Simulation summary

| crystal | symmetry | system | method | volume [Å³ per atom] | expt. |
|---|---|---|---|---|---|
| Y4NiRh3 | Pmmm | - | r2SCAN | 19.8 | - |
| Y7In3O2 | I4/mmm | - | r2SCAN+rVV10 | 23.4 | - |
| BiGa7Nb8O32 | Cm | - | r2SCANh | 12.8 | - |
| LiAg | I4_1/amd | - | r2SCAN | 16.4 | LiAg (Pm-3m): volume = 15.90 Å³/atom (diffraction) |
| V6CN2 | P-31m | - | r2SCAN | 10.5 | - |
| Co2Ni5 | C2/c | - | r2SCAN | 10.6 | - |
| WMoO6 | Amm2 | - | r2SCAN | 14.1 | - |
| Ti16Ge8Si24C | P1 | no spin | r2SCAN | 14.2 | - |